Calculated properties

Within LDA, cubic TiSrO3 [Pm-3m] is found to have a conduction-band effective mass of 0.55 m_e. Experiment gives TiSrO3 (Pm-3m) an electron mass of 1.5 mₑ (a cyclotron mass, at a low temperature, by quantum oscillations, on electron-doped single crystals).

Mo4S7Se [P3m1] (under 2 GPa) was studied in GLLB-SC, where its orientationally averaged effective hole mass (harmonic average) equals 0.841 m_e.

Within PBEsol, GaInN2 [P3m1] is found to have an elastic stiffness c33 of 309.2 GPa, an elastic stiffness c44 of 60.14 GPa, a ν_H of 0.299, an empirical Vickers hardness estimate of 10.80 GPa, a polycrystalline longitudinal elastic wave velocity v_l of 6.151 km s⁻¹ and a polycrystalline transverse sound velocity of 3.295 km s⁻¹.

Within PBE, PtWS2Se2 [P-3m1] (remark: doubtful) is found to have an electronic DOS in a window of about ±0.2 eV centered on the Fermi energy of 0.194 states/eV per atom.